- KLi2Sb [Fm-3m]: PBEsol volume 23 Å³/atom
- BaWF6 [No. 225], -1% [001] uniaxial strain: r²SCAN volume 23 Å³/atom
- LaP2O4I [No. 123]: r²SCAN volume 16 Å³/atom
- orthorhombic gadolinium scandate, +3% [100] uniaxial strain: r²SCAN volume 13 Å³/atom [lab value: unstrained GdScO3 (Pnma): volume 12.47 Å³/atom (diffraction)]
- ordered Hg0.25Mg0.75Te [No. 38]: r²SCAN volume 34 Å³/atom
- MgCd4Hg3S8 [No. 156]: r²SCAN volume 25 Å³/atom
- chromium(II) oxide (CrO) [No. 131]: OFR2 (remark: not the ground state) volume 11 Å³/atom
- TiZn2Si [No. 123], (001) biaxial strain, ε = +1%: PBEsol volume 14 Å³/atom